DFT results

crystal & space group & system & method & remark & result & experimental value \\
\hline
CoBa$_{3}$O$_{4}$F & I4/mcm & - & PBE+U & - & largest spin moment on one atom 2.940 μB & - \\
LiVF4 & I41/a & no spin & DFT-r2SCAN & doubtful: it includes the strain energy of another functional's geometry & energy relative to the ferromagnetic start 1697 meV per V atom & - \\
Nb$_{3}$Hf$_{2}$CN$_{4}$ & Immm & - & DFT-PBEsol & - & density 10.62 g/cm³; mean distance to the nearest neighbour 2.202 Å; lattice constant a 3.143 Å; lattice constant b 4.419 Å; lattice constant c 15.84 Å; mean distance from the Hf site to its 6 nearest neighbours 2.221 Å & - \\
Sb$_{2}$AlP$_{3}$ & P-3m1 & - & DFT-PBE & - & bulk modulus 83 GPa & - \\
antiperovskite Sc$_{3}$BPb & - & shear strain of +1.5% between the [110] and [001] directions & WC & - & density of states within about 0.2 eV of the Fermi level 0.275 states/eV per atom & - \\
TaScBa$_{2}$O$_{6}$ & P4/mmm & - & DFT-PBEsol & doubtful & mean electronic relative permittivity 5.165; long-wavelength refractive index (mean over directions) 2.273 & - \\
Sn$_{2}$Cu$_{3}$Ag$_{3}$ & Amm2 & +1% isotropic strain within the (010) plane & PET-OMat-S (machine-learned potential) & - & energy relative to the unstrained cell 1.064 meV/atom; mean in-plane stress, positive in tension 1.005 GPa & - \\
CaNi$_{2}$SbBi & P4/nmm & - & DFT-PBE & - & lattice constant a 4.543 Å; lattice constant c 10.29 Å & - \\
GeSi$_{2}$N$_{4}$ & Cc & - & HSE06@PBE & - & calculated band gap 4.72 eV & - \\
modified spinel magnesium orthosilicate & - & - & PET-OMAD-S (machine-learned potential) & - & volume 9.7 Å³/atom & volume = 9.63 Å³/atom (diffraction) \\
C15 Al$_{2}$Ca & Fd-3m & 2 GPa & vdW-DF-cx & - & density of states within about 0.2 eV of the Fermi level 0.466 states/eV per atom & - \\
rubidium nickel chloride & P6$_{3}$/mmc & -2% isotropic strain within the (0001) plane & DFT-PBEsol & without LO-TO splitting & highest zone-center phonon frequency 298 cm-1 & - \\
NbN & Fm-3m & at 8 GPa & WC & - & density of states within about 0.2 eV of the Fermi level 0.444 states/eV per atom; mean Fermi velocity 8.678 10⁵ m/s & - \\
AlGaNAs & P3m1 & -1% isotropic strain within the (0001) plane & DFT-PBE & - & volume 16.9 Å³/atom & - \\
RbCsF$_{2}$ & P4/mmm & - & DFT-PBE & - & calculated band gap 6.16 eV & - \\
K₃RbSeTe₄ & Ima2 & - & DFT-PBE & doubtful & mean electron effective mass 1.15 m_e & - \\
Rb$_{2}$Ge$_{2}$Br$_{3}$I$_{3}$ & Cm & - & HSE06@PBE & - & calculated smallest direct gap 0.785 eV & - \\
Sn$_{2}$MnMgBa & P4/nmm & - & DFT-PBE & - & volume 27.9 Å³/atom & - \\
In2GeSiO7 & Cm & +1% biaxial strain in the (001) plane & PBE+D3(BJ) & - & calculated smallest direct gap 2.520 eV & - \\
CdZnSSe & Pmm2 & +0.75% biaxial strain in the (100) plane & MACE-MPA-0 (machine-learned potential) & - & lowest optical phonon at the zone centre (negative if imaginary) 57.79 cm⁻¹ & - \\
selenium & C2/m & 4.5 GPa & DFT-PBE & - & volume 21.5 Å³/atom & Se (P21/c) at ambient pressure: volume = 30.13 Å³/atom (diffraction) \\
Pd$_{2}$CoTi$_{3}$Ge$_{3}$ & Amm2 & - & DFT-PBE & - & volume 15.2 Å³/atom & - \\
Hg$_{2}$Mn$_{2}$S$_{3}$Se & R3m & - & DFT-PBE & not the ground state & net magnetic moment 1.25 μB/atom & - \\
ZrHfS$_{3}$Se & P3m1 & +3.6% isotropic strain within the (0001) plane & PBE+D3(BJ) & - & lowest optical phonon at the zone centre (negative if imaginary) 26.21 cm⁻¹ & - \\